Benchmark for ICl3 (P-1)

Density: calculated: rev-vdW-DF2 3.22 g/cm³; HSE06+D3 2.891 g/cm³; r²SCAN+rVV10 3.28 g/cm³; r²SCAN+D4 3.17 g/cm³ | lab: 3.1 g/cm³; 3.202 g/cm³; 3.1107 g/cm³ (288 K)
Formation energy: calculated: r²SCAN+rVV10 -0.355 eV/atom; rev-vdW-DF2 -0.349 eV/atom; r²SCAN+D4 -0.334 eV/atom; r²SCAN+D3(BJ) -0.424 eV/atom | lab: -89.5 kJ/mol, or -0.232 eV/atom (formation enthalpy, 298 K); -88.5 kJ/mol, or -0.229 eV/atom (formation enthalpy, 298 K); -88.28 kJ/mol, or -0.2287 eV/atom (formation enthalpy, 298 K); -90 kJ/mol, or -0.233 eV/atom (formation enthalpy, 298 K)
Volume: calculated: HSE06+D3 33.5 Å³/atom; PBEsol+D3 26.19 Å³/atom; PET-OMAD-S+D3(BJ) (machine-learned potential) 27.63 Å³/atom; r²SCAN+rVV10 29.51 Å³/atom; rev-vdW-DF2 29.8 Å³/atom; r²SCAN+D4 30.53 Å³/atom; r²SCAN+D3(BJ) 29.94 Å³/atom; rVV10 29.79 Å³/atom | lab: 30.47 Å³/atom (diffraction); 29.24 Å³/atom (123 K, diffraction)